DFT results

We ran PET-OMAD-S+D3(BJ) (machine-learned potential) on K4Li2AsP (space group Amm2) and found that its mean atomic volume is 26.6 Å3/atom. When scandium gallium aluminum oxide (ScGa2AlO6) (space group R3) is calculated with MACE-MPA-0 (machine-learned potential), the mean atomic volume is 10.1 Å3/atom. When In2SbAs (space group P-4m2) (at 6 GPa) is calculated with DFT-PBE, the mean atomic volume is 29.6 Å3/atom. When the Ta-Al compound TaAl2 (space group Cmmm) is calculated with DFT-PBE, the mean atomic volume is 16.2 Å3/atom. We ran DFT-PBEsol on ZrTiO4 (space group R-3m) (at 6 GPa) and found that its mean atomic volume is 9.8 Å3/atom. We ran LAK on Al2SeS (space group Pmn2_1) and found that its mean atomic volume is 25.2 Å3/atom. When GeHfO4 (space group P-3m1) (at 2 GPa) is calculated with PET-OMAD-S (machine-learned potential), the mean atomic volume is 24.3 Å3/atom. As measured, GeHfO4 (I41/a) at ambient pressure has a volume of 10.34 Å³/atom (diffraction). When bismuth ruthenium iron oxide (Bi2RuFeO6) (space group C2/m) (at 3 GPa) is calculated with AM05 (remark: doubtful), the mean atomic volume is 11.8 Å3/atom.